Calculated properties

Compound	Symmetry	System	Functional	Remark	Highest zone-center phonon [cm-1]	experiment
Ge3Si	P-3m1	ε_[0001] = +0.8%, uniaxial	PET-OMAD-S (machine-learned potential)	without LO-TO splitting	386	-
K2CuGaCl6	Fm-3m	-	SevenNet-0 (machine-learned potential)	without LO-TO splitting	279	-
LiInO2	R-3m	ε_[0001] = +0.75%, uniaxial	PBE+D3(BJ)	without LO-TO splitting	477	-
α-Sn	Fd-3m	-	DFT (LDA)	without LO-TO splitting	187	Sn (alpha-Sn, diamond structure, Fd-3m): highest zone-centre phonon 197 cm⁻¹ (film, Raman spectroscopy)
In2GaPSb2	P3m1	-	PET-MAD-S 1.6 (machine-learned potential)	without LO-TO splitting	303	-
α′-CoFe	-	ε_[110] = -1%, uniaxial	DFT-PBE	without LO-TO splitting	245	-
rock-salt PbSe	Fm-3m	(001)-plane biaxial strain: +0.8%	PET-OMat-S (machine-learned potential)	without LO-TO splitting	27	unstrained PbSe (Fm-3m): zone-centre TO phonon 44 cm⁻¹ (300 K)
AgCuO	Cmme	ε_[001] = +1%, uniaxial	DFT-PBEsol	without LO-TO splitting	677	-
MgSrO4	I422	-	MACE-MPA-0 (machine-learned potential)	without LO-TO splitting	791	-
W3MoO12	Pmm2	-	PET-MAD-S 1.6 (machine-learned potential)	without LO-TO splitting	1017	-
Be2CrCo	Fm-3m	-	DFT-PBEsol	without LO-TO splitting	562	-
B2 IrAl	-	-	PET-OMAD-S (machine-learned potential)	without LO-TO splitting	286	-
Ge3C5	P-43m	-	DFT-PBEsol	without LO-TO splitting	830	-
CuCdS2	P-4m2	-	DFT (LDA)	without LO-TO splitting	337	-
Zr2CN	P4/mmm	-	PET-OMAD-S (machine-learned potential)	without LO-TO splitting	547	-
MgZnTe2	P3m1	(11-20)-plane biaxial strain: +1.5%	DFT-PBEsol	without LO-TO splitting	255	-
GaN	-	-	DFT-PBE	without LO-TO splitting	653	highest zone-centre phonon 692 cm⁻¹ (300 K, inelastic x-ray scattering)
Pb3Zr2O7	I4/mmm	-	SevenNet-0 (machine-learned potential)	without LO-TO splitting	681	-
CaO	-	-	DFT-PBE	without LO-TO splitting	272	highest zone-centre phonon 311 cm⁻¹
Ge5Si	P-3m1	-3% biaxial strain in the (0001) plane	GFN1-xTB (tight binding)	without LO-TO splitting	348	-
Ta3Sb2	R-3m	-	MACE-MPA-0 (machine-learned potential)	without LO-TO splitting	168	-
SnSi4Ge5	Cm	-	GFN1-xTB (tight binding)	without LO-TO splitting	345	-
Sn2ZrTiO6	Amm2	-	DFT-PBE	without LO-TO splitting	826	-
TiSiO4	Cmmm	+2% uniaxial strain along [001]	DFT-PBE	without LO-TO splitting	821	-
TaVN2	Pmm2	-	PET-OMAD-S (machine-learned potential)	without LO-TO splitting	624	-
1T-HfS2	-	strained +2.25% in shear between [1-100] and [11-20]	PET-OMAD-S+D3(BJ) (machine-learned potential)	without LO-TO splitting	336	unstrained HfS2 (1T, P-3m1): highest zone-centre phonon 340.2 cm⁻¹ (300 K, Raman scattering)
Hg2Zn2S3Se	P3m1	with the lattice vectors of Cd2Zn2S3Se	SevenNet-0 (machine-learned potential)	without LO-TO splitting	302	-
wurtzite CuCl	P63mc	+1% biaxial strain in the (0001) plane, other dimensions held	PW91	without LO-TO splitting	237	unstrained CuCl (F-43m): highest zone-centre phonon 166 cm⁻¹ (4.2 K, inelastic neutron scattering)
SrCaF4	R-3m	(0001)-plane biaxial strain: +3%	DFT-PBE	without LO-TO splitting	326	-
CuInSSe	Pmm2	-	DFT (r2SCAN)	without LO-TO splitting	282	-
RuIr3Si8	Cmmm	-	PET-OMat-S (machine-learned potential)	without LO-TO splitting	366	-
MgTiO3	R3m	-	MACE-MPA-0 (machine-learned potential)	without LO-TO splitting	707	MgTiO3 (R-3): highest zone-centre phonon 714 cm⁻¹ (powder, 293 K, Raman spectroscopy)